{"compound": "NaCl-type SrSe", "method": "r2SCAN", "volume [Å³ per atom]": 30.9, "observed": "volume 30.23 Å³/atom (diffraction)"}
{"compound": "isolated zirconium in 2-nm-thick HfO2 atop 1.3-nm-thick SiO2", "method": "HSE06 trap levels in multiphonon rate equations with Poisson's equation", "log10 of the threshold drift in mV": -0.815}
{"compound": "Sn-doped HfO2 (isolated dopant, Δμ(O) = −1 eV)", "method": "VASP (PBEsol, Makov-Payne)", "depth of the first electron [eV]": 0.444, "optical depth of the first electron [eV]": 1.40, "binding energy [eV]": 0.000}
{"compound": "beryllium-doped GaAs with a dopant concentration of 10^20.7 cm⁻³, annealed at 550 °C after growth at 1000 °C, an anion share of 0.65 and a hydrogen partial pressure of 10^−1 bar", "method": "VASP (PBEsol with hybrid band edges)", "log10 of the holes per cm³": 20.35, "acceptor level [eV]": 0.0202, "supersaturation [eV]": 0.00644}
{"compound": "L12 LuPd3", "method": "r2SCAN", "density [g/cm³]": 12.36, "energy above competing phases [meV/atom]": -156, "cohesive energy [eV/atom]": 5.08, "states at Fermi level [per eV per atom]": 0.50}
{"compound": "LaNiAl", "space_group": "C2/m, No. 12", "method": "r2SCAN", "formation energy [eV per atom]": -0.53}
{"compound": "zinc-doped GaAs containing 5 mol% GaP, with a dopant concentration of 10^16.2 cm⁻³, after growth in 10^−2 bar of hydrogen at 700 °C and anion share 0.65 followed by annealing at 500 °C", "method": "Our DFT code (r²SCAN)", "supersaturation [eV]": -1.43}
{"compound": "NV⁻ in diamond at (−0.8, −0.8, −0.4)% strain", "method": "ΔSCF r²SCAN with Berry-phase dipoles", "Stark dipole along z [D]": 2.32}
{"compound": "Heusler ScNi2Al(110) surface", "system": "nonmagnetic calculation", "method": "r2SCAN", "work function [eV]": 3.94}
{"compound": "NaY2GaSe4", "space_group": "C2/m, No. 12", "method": "r²SCAN+rVV10", "density [g/cm³]": 4.75, "energy above competing phases [meV/atom]": 67, "cohesive energy [eV/atom]": 4.66}
{"compound": "scheelite LaNbO4", "method": "r2SCAN", "formation energy [eV per atom]": -3.42}
{"compound": "NdRhIr2B2(021) surface", "space_group": "Cmmm, No. 65", "method": "RPBE", "adsorption energy of N by RPBE [eV]": -1.02, "adsorption energy of O by RPBE [eV]": -1.87, "adsorption energy of N less that of O by RPBE [eV]": 0.86}
{"compound": "crystal of BAs grown at anion share 0.2 and a temperature of 900 °C, with beryllium doping of 10^18.78 per cm³", "method": "VASP (PBEsol)", "remark": "an upper limit", "log10 of the compensating charge per cm³": 12}
{"compound": "LaOs2B2", "space_group": "Fddd", "method": "r2SCAN", "volume [Å³ per atom]": 15.4}
{"compound": "cation-first In2PSb-on-InAs heterojunction at a strain of +0.1%", "method": "PBEsol", "size of the barrier's strain [%]": 1.70}
{"compound": "W2CO2", "space_group": "R-3m, No. 166", "method": "r2SCAN", "formation energy [eV per atom]": -1.17}
{"compound": "LaLuSeS2", "space_group": "Pnma", "method": "HSE06", "calculated least direct gap [eV]": 2.71}
{"compound": "LiYPtSn", "space_group": "F-43m, No. 216", "method": "r2SCAN", "density [g/cm³]": 9.03, "energy above competing phases [meV/atom]": -31, "cohesive energy [eV/atom]": 4.65}
{"compound": "BaThO3", "space_group": "Pnma, No. 62", "method": "HSE06", "calculated least direct gap [eV]": 5.56}
{"compound": "Zr4Al3", "space_group": "P6/mmm, No. 191", "method": "r2SCAN", "density [g/cm³]": 5.36, "energy above competing phases [meV/atom]": -41, "cohesive energy [eV/atom]": 5.30, "states at Fermi level [per eV per atom]": 0.47, "observed": "density 5.3 g/cm³ (theoretical density)"}
{"compound": "monoclinic Ba2BiSbO6", "method": "r2SCAN", "formation energy [eV per atom]": -2.24}
{"compound": "LiBe4AlN4", "space_group": "P-3m1, No. 164", "system": "N vacancy", "method": "the study of a defect in DD-RSH-CAM (on r²SCAN's structures)", "defect's deepest level by DD-RSH-CAM, from the nearer band edge [eV]": 1.76}
{"compound": "crystal of SnS grown at anion share 1 and a temperature of 350 °C, with sodium doping of 10^18.8 per cm³", "method": "HSE (33% exact exchange)", "acceptor level [eV]": 0.00140}
{"compound": "LaRhZn", "space_group": "Pnma, No. 62", "method": "r2SCAN", "density [g/cm³]": 8.29, "energy above competing phases [meV/atom]": 6, "cohesive energy [eV/atom]": 4.30, "states at Fermi level [per eV per atom]": 0.49}
{"compound": "Li3BaInO4", "space_group": "P4_2/m, No. 84", "method": "r2SCAN", "volume [Å³ per atom]": 12.8}
{"compound": "Sr2MnFeO6", "space_group": "P4/mmm, No. 123", "method": "r2SCAN", "density [g/cm³]": 5.71, "energy above competing phases [meV/atom]": 28, "cohesive energy [eV/atom]": 5.28, "states at Fermi level [per eV per atom]": 0.06}
{"compound": "SrThRu4", "space_group": "P-3m1", "method": "PBE", "volume [Å³ per atom]": 19.1}
{"compound": "PbCdCl6", "space_group": "P312", "method": "HSE06", "calculated least direct gap [eV]": 2.75}
{"compound": "IrB3S3(010) surface", "space_group": "Cm, No. 8", "method": "r2SCAN", "surface energy [J/m²]": 1.25}
{"compound": "GaHf2N3", "space_group": "R-3m, No. 166", "method": "r2SCAN", "mean surface energy of the equilibrium shape [J/m²]": 0.62, "share of the equilibrium shape on its main form of face [%]": 64, "flatness of the equilibrium shape": 4.3, "elongation of the equilibrium shape": 1, "formation energy of a 5 nm particle [eV per atom]": -1.256}
{"compound": "ThRu3B2(11-21) surface", "space_group": "P6/mmm, No. 191", "method": "r2SCAN", "surface energy [J/m²]": 2.08}
{"compound": "H–Si–CH2–Si–OH dimers at +0.5% strain", "method": "PBE", "strain and crowding energy [eV per dimer]": 0.13, "ionisation energy [eV]": 4.31}